Simulation summary

HSE predicts that thallium manganese tin bromide (Tl2MnSnBr6) [R-3] has a maximum site-projected spin moment of 4.562 μB.
r²SCAN predicts that rubidium copper vanadium sulfide (RbCu2VS4) [Ama2] has a theoretical max. energy gap near EF of 1.278 eV and a theoretical highest occupied to lowest unoccupied eigenvalue gap of 1.278 eV. In the lab, RbCu2VS4 (Ama2) shows a band gap of 1.45 eV (optical measurement).
GGA-PBEsol gives the (100) surface plane of cesium rubidium palladium selenide (CsRbPdSe2) [Imm2] (15.3 Å thick film) (remark: doubtful) a WF of 2.7 eV.
r²SCAN predicts that the (010) surface plane of Au-Ag-Al compound Au8Ag3Al2 [Cmmm] (22.4 Å thick film) has a theoretical band gap Eg of 0.0 eV.